crystal & symmetry & case & method & theoretical VBM–CBM gap [eV] & observed \\
\hline
orthorhombic CoPtB2 & Amm2 & - & DFT-HSE06 & 0.00 & - \\
monoclinic CuF3 & C2/m & (001) plane strained biaxially by -2.4% & HSE06+D3(BJ) & 3.82 & - \\
monoclinic Ba3SrGe2Te8 & Pm & - & DFT-r2SCAN & 0.79 & - \\
monoclinic BaSrBiTaO6 & Cm & - & DFT (LDA) & 2.21 & - \\
trigonal Ba3P2O2Se6 & P-3m1 & (0001) plane strained biaxially by +1.5% & DFT-HSE06 & 2.00 & - \\
orthorhombic InGa3NP2As & Pmm2 & (001) plane strained biaxially by +1.5% & GW (G0W0 from r²SCAN) & 0.70 & - \\
In3Ga2As2P3 & R3m & - & DFT-HSE06 & 0.77 & - \\
trigonal In2AlPAs2 & P3m1 & - & sX-LDA & 0.87 & - \\
tetragonal LiSr2CuO4 & P4/mmm & - & DFT-HSE06 & 1.64 & - \\
orthorhombic Ga3AlPAs3 & Pmm2 & +1.5% strain along [010], no Poisson relaxation & DFT-HSE06 & 1.72 & - \\
tetragonal ZrTiCu4In2 & P4/mmm & - & DFT-HSE06 & 0.00 & - \\
cubic Mg4ScAg3 & Im-3m & - & DFT-HSE06 & 0.00 & - \\
tetragonal CuAgZnSiTe4 & I-4 & - & DFT-r2SCAN & 0.45 & - \\
KNa2PO4 & I-42m & - & DFT-HSE06 & 6.08 & - \\
orthorhombic In2SiSTe2 & Fmm2 & - & WC & 0.00 & - \\
MoRu2 & I4/mmm & - & HISS+SOC & 0.00 & - \\
monoclinic Cd2Sn3O8 & C2/m & at 6 GPa & DFT-HSE06 & 3.19 & - \\
trigonal Mg2Al2S2Se3 & P-3m1 & - & DD-RSH-CAM & 2.94 & - \\
1T-HfS2 & P-3m1 & - & QSGW & 2.25 & band gap = 1.9 eV \\
NaMoTl2F6 & Fm-3m & - & DD-r²SCANH & 4.56 & - \\
fluorite-type SrCl2 & Fm-3m & - & DD-RSH-CAM & 8.40 & band gap = 7.5 eV (Cl K and L2) \\
tetragonal MnCoAl4 & P4/mmm & - & PBEsol+SOC & 0.00 & - \\
tetragonal Al3BN2P2 & P-4m2 & - & optB88-vdW & 0.57 & - \\
tetragonal Ni2InSn & P4/mmm & - & PBEsol+DMFT & 0.00 & - \\